Fe3GeTe2 (P63/mmc) by rVV10+SOC => net magnetization 1.04 Bohr magnetons per atom [expt.: saturation moment per atom = 0.7391 μB (2 K, vibrating-sample magnetometry)]
cubic intermetallic NbCu7 (No. 225), +1.6% equibiaxial strain in (001) by r2SCAN meta-GGA (remark: doubtful) => net magnetization 0.23 Bohr magnetons per atom
MnPt7Si2 (I4/mmm), -2% uniaxial strain along [001] by SOGGA => net magnetization 0.42 Bohr magnetons per atom
monoclinic Ba2MnB2O6 (No. 12), ferromagnetic (010) sheets with alternating magnetization by LDA+U => net magnetization 0.00 Bohr magnetons per atom
trigonal vanadium tin platinum selenide (VSn2PtSe8) (No. 156), uniaxial ε_[0001] = +1.6%, ε⊥ = 0 by r2SCAN+rVV10 => net magnetization 0.10 Bohr magnetons per atom
tetragonal intermetallic CoPt2Cu (No. 123) by DFT-LDA => net magnetization 0.63 Bohr magnetons per atom
NiNbGe2 (P4/nmm), spins alternating (110) planes by r2SCAN meta-GGA => net magnetization 0.00 Bohr magnetons per atom
orthorhombic intermetallic MoIr2Co (No. 40), uniaxial [100] strain of +2% by GGA-PBEsol => net magnetization 0.09 Bohr magnetons per atom
CuZnSi2O6 (P3m1) by GGA-PBEsol => net magnetization 0.10 Bohr magnetons per atom
RbIn2TiCl6 (R3), +1.5% biaxial strain in the (0001) plane by MS-B86bl => net magnetization 0.10 Bohr magnetons per atom
orthorhombic ZnMnO2F2 (No. 65) by r2SCAN meta-GGA => net magnetization 0.50 Bohr magnetons per atom
Ba3FeSb2O6 (P-3m1) by SCAN => net magnetization 0.36 Bohr magnetons per atom
monoclinic titanium vanadium platinum sulfide (TiVPtS6) (No. 8) by r2SCAN+D3(BJ) => net magnetization 0.11 Bohr magnetons per atom
hexagonal iron tin selenide (Fe3SnSe2) (No. 194) by HSE06 hybrid DFT => net magnetization 1.44 Bohr magnetons per atom
tetragonal intermetallic RhNi3Cu4 (No. 139), at 20 GPa by vdW-DF => net magnetization 0.10 Bohr magnetons per atom
VTl2F4 (I4/mmm) by GGA-PBEsol => net magnetization 0.40 Bohr magnetons per atom
YbMnSb2 (P4/nmm), spins 90° spiral by GGA-PBEsol (remark: 4f moments left out) => net magnetization 0.00 Bohr magnetons per atom
tetragonal AmOCl (No. 129), uniaxial ε_[110] = +2.25%, ε⊥ = 0 by PBEsol+SOC => net magnetization 1.89 Bohr magnetons per atom
tetragonal NdRu2AsP (No. 107) by HSE06 hybrid DFT => net magnetization 0.71 Bohr magnetons per atom
tetragonal intermetallic Co5Ir (No. 123) by OFR2 => net magnetization 1.40 Bohr magnetons per atom
cubic rubidium molybdenum sulfide (Rb4MoS4) (No. 215) by HSE06@PBE => net magnetization 0.22 Bohr magnetons per atom
FeCu12In3 (P4/mmm), +4.5% uniaxial strain along [100] by r2SCAN meta-GGA => net magnetization 0.18 Bohr magnetons per atom
monoclinic strontium iron vanadium fluoride (SrFeVF7) (No. 5) by r2SCAN meta-GGA => net magnetization 0.00 Bohr magnetons per atom
tetragonal molybdenum iron boride (Mo2FeB2) (No. 127), +0.8% equibiaxial strain in (110) by GGA-PBEsol => net magnetization 0.36 Bohr magnetons per atom
rhombohedral manganese oxide (Mn2O3) (No. 148) by MGGAC => net magnetization 0.01 Bohr magnetons per atom
orthorhombic intermetallic PuIn2 (No. 65), +1.5% equibiaxial strain in (100) by r2SCAN meta-GGA (remark: not the ground state; doubtful: it relaxed to a cell whose proportions differ from the given one's by over 8%) => net magnetization 0.00 Bohr magnetons per atom
Hf4NbVSe6Te6 (P1) by HSE06 hybrid DFT => net magnetization 0.12 Bohr magnetons per atom
Ba2FeTaO6 (P4/mmm) by GGA-PBEsol (remark: not the ground state) => net magnetization 0.39 Bohr magnetons per atom
orthorhombic intermetallic MnOs6Al5 (No. 65), lattice fixed to that of MnFe6Al5 by GGA-PBEsol (remark: doubtful) => net magnetization 0.17 Bohr magnetons per atom
tetragonal UAsTe (No. 139) by LDA (VWN) => net magnetization 0.64 Bohr magnetons per atom [expt.: saturation moment per atom = 0.43 μB (magnetization)]
monoclinic Gd4SnPTe2 (No. 10) by GGA-PBEsol => net magnetization 3.49 Bohr magnetons per atom
trigonal iron silicide (Fe2Si) (No. 164), uniaxial [0001] strain of +0.8% by LDA+SOC => net magnetization 0.64 Bohr magnetons per atom